According to PBEsol, Hf2Pt2Co2ZnGa (P-4m2) (at 3 GPa) has a volume of 15 Å³ per atom.

At the PET-OMAD-S+D3(BJ) (machine-learned potential) level, C8H7BrO2 (P-1) (+2% biaxial strain in the (001) plane) shows a volume of 10 Å³ per atom. Measurements on unstrained C8H7BrO2 (P-1) find a volume of 10.70 Å³/atom (173 K, diffraction).

At the HSE06 level, Ba2LaTaO6 (R-3) (-0.75% uniaxial strain along [1-100]) shows a volume of 16 Å³ per atom.

At the SevenNet-l3i5 (machine-learned potential) level, InLaAu2Zn2 (C2/m) shows a volume of 21 Å³ per atom.